Calculated properties

crystal  space group  case  experimental value  theory  remark  result
Th$_5$Sc$_3$  P4/mmm  -  -  r²SCAN  -  theoretical density 9.07 g/cm³; ΔE vs. competing phases 50 meV atom⁻¹; cohesive energy of the solid 5.17 eV per atom; D(E$_F$) 1.28 per eV per atom
ordered Hf$_{0.5}$Zr$_{0.5}$S$_3$  Pm  scheme: MBD-FI, parts: layers  -  HSE06+MBD-FI (on r²SCAN+rVV10's structures)  -  HSE06 exfoliation energy per unit area with many-body dispersion (MBD-FI) 16.7 meV/Å^2
chalcopyrite-type zinc silicon phosphide  -  temperature: 300, mass of: Si, mass: 72.6  -  Boltzmann equation in r²SCAN, with Si's mass set to 72.6  -  wave-like tunneling fraction of the lattice thermal conductivity at 300 K from the Boltzmann transport equation in r2SCAN with the mass of one element altered 0.42 %; relative weight of four-phonon processes in the scattering of heat-conducting phonons at 300 K after changing the mass of one atomic species (r2SCAN Boltzmann transport) 7.4 %; κ-weighted median phonon MFP at 300 K with mass substitution on one element (Boltzmann transport, r2SCAN meta-GGA) 541.9 nm; κ$_{ph}$,a (300 K, r2SCAN BTE, modified mass for one atomic species) 41.54 W/m·K; phonon thermal conductivity along the b axis at T = 300 K from r²SCAN Boltzmann transport calculations with the mass of one atomic species modified 41.54 W/m·K; lattice thermal conductivity along the c axis at 300 K (BTE, r2SCAN, one element's mass modified) 42.24 W/m·K
CdSbP  R3m  -  -  rev-vdW-DF2  -  cell volume per atom 23.5 Å^3/atom
cryolite-type Na$_3$CuF$_6$  P2$_1$/c  -  -  Boltzmann equation in r²SCAN+U  -  mean phonon Γ/ω at 300 K (r2SCAN+U BTE) 9.92 %
Sr$_5$Bi$_2$Sb$_2$  Cmce  -  -  r²SCAN+rVV10  -  cell volume per atom 36.1 Å^3/atom
LaYMg6  R-3m  -  -  G0W0 from r²SCAN  -  τ$_e$ at 2 eV (G₀W₀) 8.7 fs; G0W0 electron inelastic mean free path at 2 eV 1.2 nm; G0W0 electron inelastic mean free path at 5 eV 0.4 nm; G0W0 hole lifetime at 2 eV 3.9 fs; G0W0 hole inelastic mean free path at 2 eV 2.38 nm
LiCrGe$_2$O$_6$  C2/c  -  -  r²SCAN+U  -  theoretical density 4.47 g/cm³; ΔE vs. competing phases 43 meV atom⁻¹
Y$_3$Ru$_2$Cu  P4/mmm  spin-orbit: if heavy  -  phonons alone in r²SCAN, at 300 K  -  resistivity due to phonon scattering at 300 K, calculated with the r2SCAN functional and any correction for spin-orbit interaction 12.96 μΩ-cm; electron λ$_{mfp}$ (300 K, r2SCAN, any SOC correction applied) 12.1 nm
Lu$_2$MnTiO$_6$  P2$_1$/c  -  -  Boltzmann equation in r²SCAN+U  without scattering by spins  ratio of the largest to the smallest principal lattice thermal conductivity at 300 K in r2SCAN with a Hubbard U correction 1.2; r2SCAN+U phonon thermal conductivity at 300 K in the direction of poorest heat conduction 2.06 W/m·K; directionally averaged κ$_L$ at 300 K (BTE, r2SCAN+U) 2.27 W/m·K
BaSnSb$_2$  Pnma  -  -  r²SCAN+rVV10  -  rigidity modulus 15 GPa; E-modulus 39 GPa
tetragonal zircon BiVO4  I41/amd  temperature: 300, grain: 20, mass of: Bi, mass: 140.9  -  Boltzmann equation in r²SCAN, with Bi's mass set to 140.9  -  κ$_l$,avg (T = 300 K, grain size 20 nm, BTE/r2SCAN, mass of one species altered) 1.52 W/m·K
Na$_3$Ti$_2$Si$_2$O$_8$(PO$_4$)  Cc  -  -  HSE06  -  theoretical min. direct gap 4.79 eV; theoretical density 3.04 g/cm³; ΔE vs. competing phases 24 meV atom⁻¹
La$_3$Sb$_2$Te  Immm  -  -  PBEsol  -  formation energy per atom -1.41 eV per atom
chalcopyrite-type ZGP  -  -  -  r²SCAN  -  magnetic moment 0.00 Bohr magnetons per atom
CrF$_3$ (chromium trifluoride)  R-3c  -  bulk modulus 29.2 GPa (high-pressure neutron powder diffraction)  r²SCAN+U  -  incompressibility 45 GPa
LiLuTeS  P3m1  -  -  r²SCAN+rVV10  -  magnetic moment 0.00 Bohr magnetons per atom
CaLa$_2$Cu$_6$  P6/mmm  (30-32) surface  -  r²SCAN  -  workfunction 3.04 eV
Tb$_2$MgNi$_2$  P4/mbm  (210) surface, treated as non-magnetic  -  r²SCAN+rVV10  -  E$_{surf}$ 1.44 J m⁻²
Sr$_2$HfO$_4$  P4$_2$/ncm  -  -  G0W0 from r²SCAN (with r²SCAN's spin-orbit coupling added)  -  theoretical direct bandgap E$_g$,dir (G0W0 with SOC) 6.22 eV; lowest direct bandgap relative to the fundamental bandgap (one-shot GW with spin-orbit interaction) 0.03 eV
Sc$_3$ZrO  P4/mmm  -  -  r²SCAN+rVV10  -  maximum local magnetic moment 1.00 μB; magnetization 0.00 T; modulus of the electron spin polarization P(E$_F$) 0.00 %; ferromagnetic stabilization energy relative to the lowest competing magnetic order -34 meV per magnetic atom
RbAgHfTe3  P21/m  (10-1) surface  -  r²SCAN  -  valence band maximum below the vacuum level 2.58 eV
BaHfSi3O9  P-6c2  -  -  r²SCAN  -  theoretical density 4.54 g/cm³; ΔE vs. competing phases -20 meV atom⁻¹; cohesive energy of the solid 6.74 eV per atom
Pt2In  I41/amd  (114) surface  -  r²SCAN  -  workfunction 4.68 eV